Formula & Space group & Case & expt. & Theory & Remark & Result \\
\hline
indium gallium sulfide (InGaS$_{3}$) & R3c & (11-20) surface, 6.4 Å thick layer & bulk InGaS3 (P61): band gap 2.73 eV (imaging spectroscopic ellipsometry) & PBE & - & calculated lowest direct band-gap energy E$_{dir}$ 1.204 eV \\
SnSi5C6 & P3m1 & neutral H interstitial, 36-atom cell & - & GFN1-xTB (tight binding) & - & calculated largest gap near E$_{F}$ 1.570 eV; calculated gap between the highest occupied and lowest unoccupied levels 0.000 eV \\
CaPbMo2O8 & I-4 & neutral Cu interstitial, 24-atom cell, from the pure elements & - & PBEsol & - & formation energy 3.13 eV \\
BiGeSbSe$_{4}$ & - & 2D sheet & - & HSE06 & - & calculated electronic band gap 0.31 eV \\
Sb$_{2}$Se$_{2}$Te & - & 2D sheet, biaxial strain ε$_{∥}$ = -1.5% & - & PBE & - & unit-cell parameter a 4.078 Å; out-of-plane distance between the outermost atoms 7.112 Å \\
AuZn & R-3m & - & - & PBEsol & - & unit-cell parameter a 2.888 Å; length of lattice vector c 12.96 Å; average nearest-neighbor distance ⟨d$_{NN}$⟩ 2.729 Å; mean bond length at the Zn site for 12-fold coordination 2.809 Å \\
BiBr$_{6}$Sb & - & 2D sheet & - & HSE06 & - & electron affinity 4.20 eV \\
GeSi$_{5}$W$_{3}$ & Cm & - & - & PBEsol & - & density of states within about 0.4 eV of the Fermi energy 0.156 states/eV per atom \\
(001)-oriented FeB-type titanium monosilicide surface & - & 7.4 Å thick layer & - & PBEsol & - & density of states within about 0.2 eV of the Fermi energy 1.038 states/eV per atom \\
CHfNTi & R3m & - & - & BLYP & - & density of states within about 0.4 eV of the Fermi energy 0.309 states/eV per atom \\
Pb3SeTe2 & P-3m1 & - & - & PBE & - & calculated largest gap near E$_{F}$ 0.629 eV; calculated gap between the highest occupied and lowest unoccupied levels 0.629 eV \\
(11-20)-oriented CK$_{4}$SeZn surface & R3m & 5.5 Å thick layer & - & PBEsol & - & IP 0.92 eV \\
cadmium zinc telluride (CdZnTe$_{2}$) & Pmn2$_{1}$ & (100) surface, 9.0 Å thick layer & - & PBE & - & IP 5.40 eV \\
indium gallium antimonide (In$_{2}$Ga$_{3}$Sb$_{5}$) & Cm & - & - & WC & - & density of states within about 0.4 eV of the Fermi energy 0.055 states/eV per atom \\
Mn-Fe compound MnFe & Pm-3m & V$_\text{Fe}^{0}$, periodic cell with 32 atoms & - & LDA & - & density of states within about 0.4 eV of the Fermi energy 1.513 states/eV per atom; spin polarisation of the electronic states near the Fermi level 43.95 %; total magnetic moment per cell 43.34 μ_B; maximum local spin moment 1.554 μ_B \\
tungsten molybdenum silicide (WMoSi$_{4}$) & C2/m & (100) surface, 3.9 Å thick layer & - & PBEsol & - & electron work function 4.47 eV \\
(100)-oriented GeO$_{4}$Sn surface & P-42$_{1}$m & 9.2 Å thick layer & - & HSE06@PBE & - & calculated lowest direct band-gap energy E$_{dir}$ 3.299 eV \\
(010)-oriented titanium orthosilicate surface & Cmmm & 12.7 Å thick layer & - & MACE-MPA-0 (machine-learned potential) & - & surface formation energy 0.68 J/m2 \\
GaAlO3 & R3c & (11-20) surface, 4.9 Å film & - & PBEsol & - & average nearest-neighbor distance ⟨d$_{NN}$⟩ 1.835 Å; slab thickness between the outermost nuclei 4.261 Å; shortest interatomic distance 1.758 Å \\
(11-20)-oriented Ca$_{2}$IN surface & R-3m & 3.8 Å thick layer & - & PBEsol & - & IP 3.39 eV \\
α-PbO2-type GeO2 & Pbcn & - & GeO2 (rutile, P42/mnm): band gap 4.6 eV & PBE+D3 & - & calculated largest gap near E$_{F}$ 1.811 eV; calculated gap between the highest occupied and lowest unoccupied levels 1.811 eV \\
HfSSe$_{5}$Sn$_{2}$ & - & 2D sheet & - & PBE & doubtful & IP 5.81 eV \\
InBr & Cmcm & (010) surface, 18.1 Å film & bulk InBr (Cmcm): smallest direct gap 2.33 eV (2 K, polarised reflection) & PBEsol & - & calculated lowest direct band-gap energy E$_{dir}$ 1.290 eV \\
cubic zinc sulfide & - & - & volume 19.78 Å³/atom (diffraction) & PBEsol & - & volume 19.2 Å³ per atom \\